Computed values

Task: estimate the SCAN result for In2GaAlS6 [Cm].
Answer: calculated band gap 1.82 eV

Task: estimate the MS2 result for β′-TaRu.
Answer: density of states within about 0.2 eV of the Fermi level 0.993 states/eV per atom and mean Fermi velocity 4.910 10⁵ m/s

Experimentally, MgMn6Sn6 (P6/mmm) has an ordered moment of 2.32 μB (powder, for Mn, 2 K, neutron diffraction).
Q: What does DFT-PBE give for MgMn6Sn6 [P6/mmm] (FM state)?
A: The density of states within about 0.4 eV of the Fermi level is 0.580 states/eV per atom, the spin polarisation near the Fermi level is -30.86 % and the largest spin moment on one atom is 2.248 μB.

Q: What does DFT-PBEsol give for CaMg2Bi2 [P-3m1] (in the unit cell of CaMg2Sb2)?
A: The calculated band gap is 0.64 eV.

Q: What does DFT-PBEsol give for MgCAg3 [Pm-3m]?
A: The volume is 15.7 Å³/atom.

Task: estimate the DFT (LDA) result for Mo2RhNiAl4 [R-3m].
Answer: density of states within about 0.2 eV of the Fermi level 1.073 states/eV per atom, elastic constant C11 266.2 GPa, elastic constant C12 153.5 GPa, elastic constant C13 137.7 GPa, elastic constant C33 305.3 GPa and elastic constant C44 -33.41 GPa

Task: estimate the hybrid DFT (HSE06) result for AlPS2Te2 [C2] ((001) plane strained biaxially by +3%, remaining dimensions unchanged).
Answer: calculated smallest direct gap 1.230 eV

Q: What does DFT-PBEsol give for Nb4ZrN5 [R-3m] (in the unit cell of Hf4ZrN5)?
A: The mean distance to the nearest neighbour is 2.243 Å and the mean distance from the Nb site to its 6 nearest neighbours is 2.245 Å.

Task: estimate the DFT-PBE result for RuCuNi [P3m1].
Answer: volume 12.4 Å³/atom

Q: What does DFT-PBE give for Ti2CO [R-3m] (+1% biaxial strain in the (11-20) plane)?
A: The density of states within about 0.2 eV of the Fermi level is 0.442 states/eV per atom, the energy relative to the unstrained cell is 2.957 meV/atom and the mean in-plane stress, positive in tension is 4.428 GPa.

Task: estimate the EAM (force field) result for titanium aluminide (TiAl) [P-6m2] ((11-20) in-plane biaxial strain of -0.8%).
Answer: energy relative to the unstrained cell 0.817 meV/atom and mean in-plane stress, positive in tension -0.935 GPa

Task: estimate the MACE-MPA-0 (machine-learned potential) result for Cu2SnGeO4 [P-3m1].
Answer: shear modulus (Hill average) 29.84 GPa, Young's modulus (Hill average) 81.83 GPa, elastic constant C11 129.6 GPa, elastic constant C12 66.55 GPa, elastic constant C13 89.23 GPa and elastic constant C33 278.2 GPa

In the lab, ScAlO3 (Pnma) shows a volume of 9.30 Å³/atom (diffraction).
Q: What does DFT-PBE give for scandium aluminate (ScAlO3) [C2/c]?
A: The volume is 9.7 Å³/atom.

Task: estimate the PET-OMat-S (machine-learned potential) result for ordered In0.75Ga0.25P [P-43m] ((001) in-plane biaxial strain of -1%).
Answer: volume 24.7 Å³/atom

Experimentally, unstrained WC (P-6m2) has a band gap of 0 eV (a metal, no gap).
Q: What does DFT (LDA) give for tungsten carbide (WC) [R3m] ((0001) in-plane biaxial strain of -3.6%)?
A: The calculated band gap is 0.00 eV.

Experiment gives AuCu3 (Pm-3m) a bulk modulus of 152 GPa.
Task: estimate the EAM (force field) result for auricupride (AuCu3).
Answer: bulk modulus 105 GPa

Q: What does DFT-PBE give for Mn2Ni4InSb [R-3m] (+1% biaxial strain in the (0001) plane)?
A: The strain normal to the (0001) plane is -0.655 %.

Q: What does DFT-PBE give for ordered Zr0.5Ti0.5H [Pmmm] ((010) in-plane biaxial strain of +1%)?
A: The density of states within about 0.2 eV of the Fermi level is 0.592 states/eV per atom, the mean Fermi velocity is 2.758 10⁵ m/s, the energy relative to the unstrained cell is 1.492 meV/atom and the mean in-plane stress, positive in tension is 2.162 GPa.

Task: estimate the AM05 result for Pb4S3Te [Cm].
Answer: calculated band gap 0.86 eV

Measurements on BeNi (Pm-3m) find a density of 6.25 g/cm³ (B2) and a = 2.608 Å (CsCl type (B2)).
Q: What does DFT-PBEsol give for CsCl-type BeNi?
A: The density is 6.519 g/cm³, the mean distance to the nearest neighbour is 2.238 Å, the lattice constant a is 2.584 Å and the mean distance from the Ni site to its 8 nearest neighbours is 2.238 Å.

Q: What does DFT-PBE give for a free-standing 2D crystal of gallium telluride (GaTe) (remark: without LO-TO splitting)?
A: The highest zone-center phonon is 276 cm-1.

Task: estimate the MACE-MPA-0 (machine-learned potential) result for CoAgCu3 [Imm2] (-1.5% uniaxial strain along [010]).
Answer: energy relative to the unstrained cell 0.394 meV/atom and uniaxial stress, positive in tension -0.606 GPa

Q: What does DFT-PBEsol give for LaSc2LuO6 [R3] (in the unit cell of LaSc2BiO6)?
A: The calculated band gap is 4.00 eV.

Task: estimate the optB88-vdW result for TaW3S8 [P-6m2].
Answer: formation energy -1.10 eV/atom